Simulation summary

Na4O3H2 (I4/mmm) by hybrid DFT (HSE06) => computed lowest direct bandgap 3.50 eV
BiGeSbO6 (P312) by hybrid DFT (HSE06) => computed lowest direct bandgap 4.18 eV, computed energy gap including spin-orbit interaction 3.19 eV
CuLi3Rb4Se2S2 (P-4m2) by hybrid DFT (HSE06) => computed lowest direct bandgap 2.86 eV, computed energy gap including spin-orbit interaction 2.76 eV
Ag4TiSiS6 (P3) by DFT (r2SCAN) => computed lowest direct bandgap 0.75 eV, computed energy gap including spin-orbit interaction 0.44 eV
SnMg2GeP4 (Pc) by hybrid DFT (HSE06) => computed lowest direct bandgap 2.40 eV, computed energy gap including spin-orbit interaction 2.14 eV
chalcopyrite copper gallium sulfide (I-42d) by DFT (r2SCAN) => computed lowest direct bandgap 1.25 eV [experiment: band gap = 2.4 eV (chalcopyrite, direct)]
Al2InN3 (Cc) by hybrid DFT (HSE06) => computed lowest direct bandgap 3.28 eV, computed energy gap including spin-orbit interaction 3.22 eV
NbLa3O7 (Cmcm) by hybrid DFT (HSE06) => computed lowest direct bandgap 4.60 eV, density 6.30 g/cc, E_hull (compound itself excluded from the hull) 6 meV/atom
Al5Cu2Li3S10 (I-42d) by DFT (r2SCAN) => computed lowest direct bandgap 2.51 eV
HfCeO4 (Fd-3m) by hybrid DFT (HSE06) => computed lowest direct bandgap 3.24 eV
spinel cadmium gallate by hybrid DFT (HSE06) => computed lowest direct bandgap 3.51 eV, computed energy gap including spin-orbit interaction 3.40 eV, density 6.57 g/cc, E_hull (compound itself excluded from the hull) -5 meV/atom [experiment: band gap = 3.5 eV (powder, diffuse reflectance), density = 6.62 g/cm³ (spinel, X-ray density)]
Sr5As3O12F apatite by hybrid DFT (HSE06) => computed lowest direct bandgap 6.13 eV
Al4Zn7Cd3Se15 (P1) by hybrid DFT (HSE06) => computed lowest direct bandgap 2.80 eV
gallium(III) telluride (Cc) by hybrid DFT (HSE06) => computed lowest direct bandgap 1.59 eV, computed energy gap including spin-orbit interaction 1.16 eV, density 5.39 g/cc, E_hull (compound itself excluded from the hull) -2 meV/atom [experiment: Ga2Te3 (sphalerite, F-43m): band gap = 1.35 eV (298 K), density = 5.75 g/cm³]
TiAs2O5 (P-42_1m) by hybrid DFT (HSE06) => computed lowest direct bandgap 4.50 eV, computed energy gap including spin-orbit interaction 4.49 eV, density 2.33 g/cc, E_hull (compound itself excluded from the hull) 45 meV/atom
YBi2I3 (P31m) by hybrid DFT (HSE06) => computed lowest direct bandgap 1.93 eV, computed energy gap including spin-orbit interaction 1.51 eV
ordered Sn0.75Ge0.25O2 (Immm) by hybrid DFT (HSE06) => computed lowest direct bandgap 2.84 eV, computed energy gap including spin-orbit interaction 2.84 eV
Al2MgC2 (P3m1) by DFT (r2SCAN) => computed lowest direct bandgap 1.98 eV
ferroselite (iron diselenide) by hybrid DFT (HSE06) => computed lowest direct bandgap 2.18 eV
Mg8Al11Sn8As27 (I-4) by hybrid DFT (HSE06) => computed lowest direct bandgap 0.76 eV, computed energy gap including spin-orbit interaction 0.68 eV
barium hexatitanate (P-1) by hybrid DFT (HSE06) => computed lowest direct bandgap 4.34 eV, computed energy gap including spin-orbit interaction 4.31 eV
Ba10O26P6 (P-3) by hybrid DFT (HSE06) => computed lowest direct bandgap 4.10 eV
CaZnF4 (I41/a) by hybrid DFT (HSE06) => computed lowest direct bandgap 7.84 eV
barium tritelluride (P-42_1m) by hybrid DFT (HSE06) => computed lowest direct bandgap 1.60 eV, computed energy gap including spin-orbit interaction 1.40 eV